Simulation summary

CuSr$_{2}$O$_{3}$ (space group Immm), substitutional rhenium impurity at the strontium site (ReSr), 1 in 10 by r2SCAN => density of states within about 0.4 eV of the Fermi level 0.175 states/eV per atom
Na2UO4 (space group Pbam) by PBEsol => lattice constant a 5.687 Å, lattice constant b 9.756 Å, lattice constant c 3.494 Å [lab value: a = 9.762, b = 5.729, c = 3.496 Å (295 K, on the paper's own axes)]
Sc$_{3}$Y$_{2}$ (space group I4/mmm) by HSE06 => density of states within about 0.2 eV of the Fermi level 1.435 states/eV per atom
Au$_{5}$Pd$_{4}$ (space group I4/mmm) by EAM (force field) (remark: without LO-TO splitting) => highest zone-center phonon 157 cm-1
Al$_{3}$PdRh$_{2}$Zr$_{3}$ (space group P-62m) by HSE06 => computed band gap 0.00 eV
Rh$_{3}$W (space group P6$_{3}$/mmc), substitutional cobalt impurity at the rhodium site (CoRh), 1 in 18 by r2SCAN (remark: doubtful) => net spin moment of the cell 2.443 μB, largest spin moment on one atom 1.659 μB
Sc$_{4}$AsTe$_{4}$ (space group I4/m) by HSE06 => computed band gap 0.00 eV
Ni$_{2}$Zr$_{2}$GeSb(110) (space group I-42d), 8.4 Å film by HISS => work function 4.18 eV
Zn$_{3}$Ti$_{3}$N (space group Fd-3m), substitutional vanadium impurity at the titanium site, 1 in 12 by PBEsol => substitution energy 0.64 eV
La2Ir4InAs3 (space group P-4m2), neutral As interstitial, 30-atom cell by r2SCAN => density of states within about 0.4 eV of the Fermi level 0.502 states/eV per atom
K$_{2}$FrAs (space group Fm-3m) by PBEsol => electron effective mass 0.08 m_e
Ti$_{7}$C$_{2}$N$_{5}$ (space group R-3m), substitutional oxygen impurity at the nitrogen site (ON) (site 2 of 3), 6.67% O by r2SCAN => density of states within about 0.4 eV of the Fermi level 0.339 states/eV per atom
Pt$_{4}$S$_{3}$Se$_{3}$Te$_{2}$ (space group P1), substitutional antimony impurity at the tellurium site (SbTe) (site 1 of 2), 1 in 4 by SevenNet-l3i5 (machine-learned potential) (remark: doubtful: it includes the strain energy of another functional's geometry) => substitution energy 0.26 eV
HfPtCuIn (space group F-43m), neutral O interstitial, 32-atom cell, from the pure elements by BEEF-vdW (remark: doubtful: it includes the strain energy of another functional's geometry) => formation energy -0.96 eV
Pb2SnHgTe4 (space group P2/m) by r2SCAN => lattice constant a 7.814 Å, lattice constant b 4.506 Å, lattice constant c 7.862 Å, density 7.942 g/cm³, mean distance to the nearest neighbour 3.153 Å, mean distance from Sn to its 6 nearest neighbours 3.157 Å
K2MnCl4Br2 (space group I4/mmm), (101) surface, 22.6 Å film by HSE06 => largest spin moment on one atom 3.333 μB